DFT results

Q: What does r²SCAN0 give for cubic nickel chromite?
A: The bulk modulus is 211 GPa.
Experimentally, NiCr2O4 (I41/amd) has a bulk modulus of 183 GPa (powder, 300 K, synchrotron XRD in helium-loaded diamond-anvil cell).

Task: estimate the vdW-DF2 result for delta-niobium nitride.
Answer: isotropic shear modulus 98.8 GPa, isotropic Young's modulus 263 GPa, isotropic Poisson's ratio 0.331, elastic constant C11 540 GPa, elastic constant C12 121 GPa and elastic constant C13 121 GPa
Measurements on it find a shear modulus of 165 GPa (Voigt average of elastic constants measured by neutron scattering), a Young's modulus of 400 GPa (sound velocity), a Poisson's ratio of 0.26 (sound velocity), a C11 of 608 GPa (295 K, neutron scattering) and a C12 of 134 GPa (295 K, neutron scattering).